Simulation summary

1. orthorhombic CaCl2 (Pnnm): r2SCAN meta-GGA theoretical band gap 6.02 eV; vs experiment: band gap 10.5 eV (single crystal, XPS and quantum yield)
2. V2AlC MAX phase (P63/mmc): HSE06+D3 formation energy -0.62 eV/atom; vs experiment: formation enthalpy -188 kJ/mol, or -0.488 eV per atom (give or take 0.037, at 298 K, from a reaction's equilibrium temperature)
3. stibnite Sb2S3 (Pnma), geometry: r2SCAN-rVV10: HSE06 hybrid DFT theoretical least direct gap 1.97 eV; vs experiment: smallest direct gap 1.72 eV (single crystal, direct, optical absorption)
4. B2 ScIr: HSE06+D3 net magnetic moment 0.00 μB/atom
5. honeycomb Na2IrO3: HSE06+D3 net magnetic moment 0.17 μB/atom
6. NaBO2 (R-3c): DFT (PBEsol) formation energy -2.29 eV/atom; vs experiment: formation enthalpy -977 kJ/mol (298 K)
7. fcc Ca: LAK bulk modulus 19 GPa; vs experiment: bulk modulus 18.4 GPa (0 K)
8. hcp Mg (P63/mmc): PBE0 (remark: without LO-TO splitting) highest zone-center phonon frequency 260 cm-1; vs experiment: highest zone-centre phonon 7.23 THz (hcp, 290 K, Γ3+ mode, from force-constant fit to measured phonon data)